Simulation summary

[PET-OMat-S (machine-learned potential)] MgTe3 (space group No. 113) (remark: without LO-TO splitting): top optical phonon = 226 cm⁻¹
[PET-OMat-S (machine-learned potential)] Nb4CN3 (space group Pm-3m) (remark: without LO-TO splitting): top optical phonon = 506 cm⁻¹
[EAM (force field)] Co2PdPt (space group No. 11) (remark: without LO-TO splitting): top optical phonon = 260 cm⁻¹
[PET-OMat-S+D3(BJ) (machine-learned potential)] ZrSi5N8 (space group No. 82) (remark: without LO-TO splitting): top optical phonon = 963 cm⁻¹
[PBEsol+D3] trigonal Te (space group No. 152), -0.75% equibiaxial strain in (0001) (remark: without LO-TO splitting): top optical phonon = 128 cm⁻¹ [measured: unstrained Te (trigonal, P3121): highest zone-centre phonon = 140 cm⁻¹ (300 K, Raman scattering)]
[PET-OMAD-S (machine-learned potential)] BeCdNCl (space group No. 156), 10 GPa (remark: without LO-TO splitting): top optical phonon = 1188 cm⁻¹
[SevenNet-l3i5 (machine-learned potential)] Ti2NbMoN4 (space group No. 156) (remark: without LO-TO splitting): top optical phonon = 654 cm⁻¹
[GGA-PBEsol] CuAl5 (space group P-3m1), -4.5% uniaxial strain along [0001], other dimensions held (remark: without LO-TO splitting): top optical phonon = 374 cm⁻¹
[PET-OMAD-S+D3(BJ) (machine-learned potential)] Mo4S4Se3Te (space group No. 156) (remark: without LO-TO splitting): top optical phonon = 436 cm⁻¹
[SevenNet-l3i5 (machine-learned potential)] SrTiI2 (space group No. 164) (remark: without LO-TO splitting): top optical phonon = 122 cm⁻¹
[DFT-LDA] Sn3Si7 (space group R3m) (remark: without LO-TO splitting): top optical phonon = 484 cm⁻¹
[PET-OMat-S (machine-learned potential)] Pb3P2O8 (space group No. 5) (remark: without LO-TO splitting): top optical phonon = 973 cm⁻¹
[GGA-PBEsol] B2NP (space group R3m), +1.6% uniaxial strain along [0001] (remark: without LO-TO splitting): top optical phonon = 951 cm⁻¹
[PET-MAD-S 1.6 (machine-learned potential)] HfGeZr2S8 (space group No. 21) (remark: without LO-TO splitting): top optical phonon = 426 cm⁻¹
[MACE-MPA-0 (machine-learned potential)] Ag2CuSn (space group No. 6) (remark: without LO-TO splitting): top optical phonon = 152 cm⁻¹
[r²SCAN+rVV10] LaOBiS2 (space group No. 129), uniaxial strain ∥ [110]: -0.75% (remark: without LO-TO splitting): top optical phonon = 507 cm⁻¹